{"formula": "monoclinic CsLu2TaO6", "sg": "C2/m", "xc": "r2SCANh", "remark": "without LO-TO splitting", "maximum zone-center phonon frequency (no LO-TO splitting) [1/cm]": 704}
{"formula": "orthorhombic BaZn2O3", "sg": "Immm", "xc": "r²SCAN", "remark": "without LO-TO splitting", "maximum zone-center phonon frequency (no LO-TO splitting) [1/cm]": 552}
{"formula": "monoclinic MnTiSiO5", "sg": "C2/c", "xc": "r2SCAN+U", "remark": "without LO-TO splitting", "maximum zone-center phonon frequency (no LO-TO splitting) [1/cm]": 996}
{"formula": "monoclinic lanthanum orthotantalate", "sg": "C2/c", "experimental value": "LaTaO4 (P21/c): highest zone-centre phonon = 832 cm⁻¹ (polycrystal, 97.5% dense, infrared reflectivity fit)", "xc": "HSEsol", "remark": "without LO-TO splitting", "maximum zone-center phonon frequency (no LO-TO splitting) [1/cm]": 822}
{"formula": "cubic InPaO3", "sg": "Pm-3m", "xc": "HSE06", "remark": "without LO-TO splitting", "maximum zone-center phonon frequency (no LO-TO splitting) [1/cm]": 393}
{"formula": "rhombohedral Pb4MgS5", "sg": "R-3m", "xc": "r2SCAN+rVV10", "remark": "without LO-TO splitting", "maximum zone-center phonon frequency (no LO-TO splitting) [1/cm]": 288}
{"formula": "hexagonal BaTiO(BO3)F", "sg": "P6_3", "xc": "r²SCAN", "remark": "without LO-TO splitting", "maximum zone-center phonon frequency (no LO-TO splitting) [1/cm]": 1254}
{"formula": "La4Ga6O15", "sg": "Cm", "xc": "r²SCAN", "remark": "without LO-TO splitting", "maximum zone-center phonon frequency (no LO-TO splitting) [1/cm]": 761}
{"formula": "SrTa2O6", "sg": "P-31m", "xc": "r2SCANh", "remark": "without LO-TO splitting", "maximum zone-center phonon frequency (no LO-TO splitting) [1/cm]": 780}
{"formula": "rhombohedral La3YGa4O12", "sg": "R3c", "xc": "r²SCAN", "remark": "without LO-TO splitting", "maximum zone-center phonon frequency (no LO-TO splitting) [1/cm]": 716}
{"formula": "NaLaScTaO6", "sg": "Pc", "xc": "LDA", "remark": "without LO-TO splitting", "maximum zone-center phonon frequency (no LO-TO splitting) [1/cm]": 824}
{"formula": "MgAl2GeN4", "sg": "Pmn21", "xc": "r²SCAN", "remark": "without LO-TO splitting", "maximum zone-center phonon frequency (no LO-TO splitting) [1/cm]": 802}
{"formula": "rhombohedral LiAl2O4H", "sg": "R-3m", "xc": "r²SCAN", "remark": "without LO-TO splitting", "maximum zone-center phonon frequency (no LO-TO splitting) [1/cm]": 1560}
{"formula": "triclinic Ba7SrCaSi12O15(CN2)6N8", "sg": "P1", "xc": "PBE0", "remark": "without LO-TO splitting", "maximum zone-center phonon frequency (no LO-TO splitting) [1/cm]": 2308}
{"formula": "monoclinic barium carbonate", "sg": "P2_1/m", "experimental value": "BaCO3 (Pnma): highest zone-centre phonon = 1520 cm⁻¹ (unpolarised Raman)", "xc": "HSE06", "remark": "without LO-TO splitting", "maximum zone-center phonon frequency (no LO-TO splitting) [1/cm]": 1485}
{"formula": "monoclinic Mo3Si4As4Se2S6", "sg": "Cm", "xc": "r²SCAN", "remark": "without LO-TO splitting", "maximum zone-center phonon frequency (no LO-TO splitting) [1/cm]": 523}